Within vdW-DF-C09, the (110) surface of C1 Ge1 Si2 (space group Pmn21) (slab thickness = 12.7 Å) (remark: doubtful: it includes the strain energy of another functional's geometry) is found to have a γ_surf of 1.8 J/m². The (010) surface of lead sesquioxide (Pb2O3) (space group P21/c) (slab thickness = 8.6 Å) was studied in PBE, where its γ_surf equals 0.5 J/m². MgZn4S5 (space group R3m) was studied in PBE, where its effective mass of electrons equals 0.18 mₑ. Within PBE, Li1 Sb1 Se2 (space group P21/m) is found to have a calculated energy of the lowest unoccupied state relative to the highest occupied state of 0.123 eV. Within r2SCAN, a sheet of SnPt2S2Te3Se (remark: doubtful) is found to have an ionisation energy of 5.6 eV. The (111) surface of potassium telluride (K2Te) (space group Fm-3m) (slab thickness = 9.5 Å) was studied in PBEsol (remark: doubtful: it includes the strain energy of another functional's geometry), where its γ_surf equals 0.2 J/m². Within LDA, substitutional Sb on the Mo site (Sb_Mo) in Mo1 N2 Ti1 (space group P-6m2) (with 11.1% antimony) is found to have a near-Fermi-level density of states (DOS, window half-width ≈ 0.4 eV) of 0.354 states/eV per atom. Within PBE, a (110) film of IrCuAl2 (about 8 Å thick, with Ga for the outermost Al) is found to have a near-Fermi-level density of states (DOS, window half-width ≈ 0.2 eV) of 0.447 states/eV per atom. A neutral interstitial H atom (H_i) in barium titanate (BaTiO3) (space group Pm) (30-atom host supercell) was studied in PBEsol (remark: doubtful: the cells may differ in a second way, such as a distortion that only some of them made, so their differences needn't come from the stated change), where its largest displacement of a host atom equals 0.148 Å. The (100) surface of Hf2 N3 Ti1 (space group C2/m) (slab thickness = 6.6 Å) was studied in PBEsol, where its γ_surf equals 1.8 J/m². Within PBE, substitutional Nb on the Ti site (Nb_Ti) in half-Heusler TiFeSb (sublattice concentration 1/8) is found to have a near-Fermi-level density of states (DOS, window half-width ≈ 0.4 eV) of 0.827 states/eV per atom, a spin polarization near EF of -64.41 %, a net spin magnetisation per cell of 6.741 μB and a highest spin moment of any atom of 1.343 μB. The (001) surface of iron monoboride (FeB) (space group Pnma) (slab thickness = 5.9 Å) was studied in PBEsol, where its average nearest-neighbor distance ⟨dNN⟩ equals 1.888 Å, its height difference between the highest and lowest nuclei in the film equals 4.888 Å and its shortest interatomic distance d_min equals 1.676 Å. Within PBE, Co1 Fe1 (space group Cmmm) is found to have a cell length a of 2.835 Å, a lattice parameter b of 4.053 Å, a c of 4.012 Å, a ρ_calc of 8.266 g cm⁻³, an average nearest-neighbor distance ⟨dNN⟩ of 2.457 Å and a shortest interatomic distance d_min of 2.457 Å. As measured, Co1 Fe1 (phase not stated) has a density of 8.3 g/cm³ (Permendur, nominal 50% Co). Within B3LYP, SnGeO4 (space group I41/a) is found to have a calculated largest Eg near the Fermi energy of 2.851 eV and a calculated energy of the lowest unoccupied state relative to the highest occupied state of 2.851 eV. Within PBE, the (010) surface of ordered In0.6Ga0.4P0.6As0.4 (space group Cm) (slab thickness = 6.2 Å) is found to have a γ_surf of 0.6 J/m². Within PBEsol, ordered LiAl0.5In0.5Te2 (space group I-4) is found to have an effective mass of electrons of 0.49 mₑ. A neutral Br vacancy defect (v_Br) in hafnium nitride bromide (HfNBr) (space group Pmmn) (24-atom supercell, referenced to the pure elements) was studied in PBE+D3(BJ), where its defect formation enthalpy ΔHf equals 4.1 eV. Within PBE+D3, Ga substituting for Zn (site 2 of 2) in Mg5Zn3O8 (space group P-1) (1 in 6) (remark: doubtful: it includes the strain energy of another functional's geometry) is found to have an energy of substitution of 1.1 eV. Within PBEsol, the (010) surface of GST (Ge2Sb2Te5) (space group Cm) (slab thickness = 6.0 Å) is found to have an electron affinity of 3.9 eV. Within revPBE, a neutral Al vacancy defect (v_Al) in Zr2AlN MAX phase (32-atom host supercell) is found to have a near-Fermi-level density of states (DOS, window half-width ≈ 0.4 eV) of 0.473 states/eV per atom. ordered Sn0.0625Ge0.0625Si0.875 (space group R3) was studied in GFN1-xTB (tight binding), where its volume per atom equals 21 Å³ per atom. Within PBE, a neutral vanadium vacancy defect (Va_V) in Al1 V3 (space group Pm-3n) (32-site supercell, μ_V at the V-rich limit) is found to have a defect formation enthalpy ΔHf of 2.1 eV. Within LDA, an isolated sheet of H2 Mg2 O3 (space group P-3m1) (2L) is found to have an ionisation energy of 3.9 eV. Within PBEsol, a neutral Zr-on-Hf antisite (Zr_Hf) in ordered Hf0.5Zr0.5N (space group P-6m2) (36-atom host supercell) is found to have an average displacement of first-nearest-neighbor atoms away from the defect site of 0.022 Å and a largest displacement of a host atom of 0.023 Å. Within PBE, a neutral Nb vacancy defect (v_Nb) in cubic Laves phase NbCr2 (24-atom host supercell) is found to have an average displacement of first-nearest-neighbor atoms away from the defect site of -0.038 Å and a largest displacement of a host atom of 0.084 Å. Substitutional Sb on the Se site (Sb_Se) (site 3 of 3) in ordered NbMoS2.5Se1.5 (space group P3m1) (with 11.1% antimony) was studied in PBE+D3(BJ), where its near-Fermi-level density of states (DOS, window half-width ≈ 0.4 eV) equals 0.415 states/eV per atom. Within PW91, the (110) surface of ordered Zr0.5Ti0.5O2 (space group C2/m) (slab thickness = 10.9 Å) is found to have an ionisation energy of 7.0 eV. Within LDA, substitutional Fe on the Co site (Fe_Co) in Heusler MnCo2Si (space group Fm-3m) (with 6.25% iron) is found to have a near-Fermi-level density of states (DOS, window half-width ≈ 0.4 eV) of 0.545 states/eV per atom, a spin polarization near EF of 29.97 %, a net spin magnetisation per cell of 38.94 μB and a highest spin moment of any atom of 2.824 μB. The (10-10) surface of zinc oxide (ZnO) (slab thickness = 8.4 Å) was studied in HSE06@PBE, where its calculated lowest direct band-gap energy E_dir equals 2.694 eV. Experiment gives bulk ZnO (P63mc) a band gap of 3.37 eV (powder, 10 K, photoluminescence). Within MACE-MPA-0 (machine-learned potential), the (11-20) surface of Al2 Ca1 Si2 (space group P-3m1) (slab thickness = 8.3 Å) is found to have a γ_surf of 0.9 J/m². L12 Pd3Pt was studied in PET-OMAD-S (machine-learned potential), where its G_VRH equals 50.90 GPa, its E_Hill equals 141.8 GPa, its mixing energy relative to Pt and Pd in the Fm-3m structure equals -30.04 meV/atom, its νH equals 0.393, its longitudinal sound speed in the polycrystalline material equals 4.441 km s⁻¹ and its transverse wave speed cT in a polycrystalline solid equals 1.866 km s⁻¹. Within PBE, Mo1 N3 Nb2 (space group P-6m2) is found to have a near-Fermi-level density of states (DOS, window half-width ≈ 0.4 eV) of 0.312 states/eV per atom.